Computed values

| crystal | space group | system | functional | remark | result | experiment |
|---|---|---|---|---|---|---|
| Ti2SnN | P63/mmc | (10-12) surface plane | r2SCAN | - | surface energy 1.42 J m⁻² | - |
| lithium metagermanate | Cmc21 | - | HSE06 | - | calculated smallest direct gap 5.65 eV | optical gap = 6.0 eV |
| MgNi3Rh3P4 | P-6m2 | (20-21) surface plane | r2SCAN | - | non-dissociative CH4 adsorption energy with the r2SCAN functional -0.11 eV | - |
| Dy5Si2BO13 | P21/m | - | r2SCAN | - | average volume per atom 11.7 Å³/atom | - |
| Sm3NS3 | Pnma | indium in an interstitial position | the study of a defect in HSE06 (with r2SCAN's lattice and size correction) | 4f levels left out | EC − ED (HSE06) 0.10 eV; min(ET − EV, EC − ET) for the deepest defect level in HSE06 1.07 eV | - |
| In4SbP3 | Amm2 | - | r2SCAN+rVV10 | - | formation energy per atom -0.27 eV atom⁻¹ | - |
| KAu4Sn2 | I-4c2 | (100) surface plane | r2SCAN | - | work function Φ 3.21 eV | - |
| SnGe7Te8 | R3m | vacant tellurium site | a hydrogen-like model (on r2SCAN+rVV10's band mass) | a hydrogen-like estimate | defect acceptor ionization energy EA − EV from DD-RSH-CAM 0.00 eV | - |
| BiScSe3 | R3m | - | rev-vdW-DF2 | - | density 6.18 g/cc; energy above the lowest-energy combination of other phases 41 meV atom⁻¹ | - |
| ZnIn2SnP4 | I-4 | - | HSE06 | - | formation energy per atom -0.30 eV atom⁻¹ | - |
| HfRhSi | Pnma | (112) surface plane | r2SCAN | - | work function Φ 4.35 eV | - |
| LiNi4Al8 | I4/mmm | - | r2SCAN+rVV10 | - | bulk modulus K 127 GPa | - |
| NaTa3N5 | Cmcm | (100) surface | r2SCAN | - | work function Φ 2.59 eV | - |
| Ag2HgGeTe3Se | Cm | - | HSE06 | - | calculated smallest direct gap 0.52 eV; calculated Eg (with SOC) 0.35 eV | - |
| gallium antimonide | - | - | HSEsol | - | calculated smallest direct gap 0.89 eV; calculated Eg (with SOC) 0.65 eV; density 5.67 g/cc; energy above the lowest-energy combination of other phases -228 meV atom⁻¹ | band gap = 0.81 eV (zincblende, 4 K), band gap = 0.67 eV (298 K), density = 5.6137 g/cm³ (single crystal, 298 K) |
| K3TcN3 | P21/c | - | r2SCAN | - | density 3.14 g/cc; energy above the lowest-energy combination of other phases -173 meV atom⁻¹; cohesive energy per atom 3.70 eV atom⁻¹ | - |
| MgCd4Te5 | I-4m2 | - | derived from a search for surface states (r2SCAN+rVV10) | may differ on a face or cut of like energy | fraction of the bulk semilocal band gap retained at the surface 99 % | - |
| bcc tantalum metal | - | dilute Yb dopant | r2SCAN | - | ΔH_sol(Yb on Ta site) 2.22 eV; E_sol(Yb_Ta) at the solubility limit 2.22 eV; misfit volume of substitutional ytterbium on the tantalum sublattice 6.2 Å³ | - |
| Tl2Ag2GeTe4 | Ibam | - | r2SCAN+rVV10 | - | average volume per atom 30.6 Å³/atom | - |
| Mg2Si2As3P | C2 | (101) surface plane | r2SCAN | - | surface energy 0.79 J m⁻² | - |
| Pt11HfS24 | R-3 | - | rev-vdW-DF2 | - | magnetic moment 0.00 μB/atom | - |
| Sr7Pa4WF44 | P1 | - | HSE06 | - | calculated smallest direct gap 2.92 eV | - |
| Fe2Co3 | I4/mmm | (110) surface plane | RPBE | - | hydrogen adsorption energy calculated with the RPBE functional -0.45 eV; ΔE_ads(CH3) at the RPBE level 0.70 eV; ΔE_H* − ΔE_CH3* from RPBE -1.15 eV | - |
| RaSrAuSi3 | Fmmm | (012) surface plane | r2SCAN | - | surface energy 0.72 J m⁻² | - |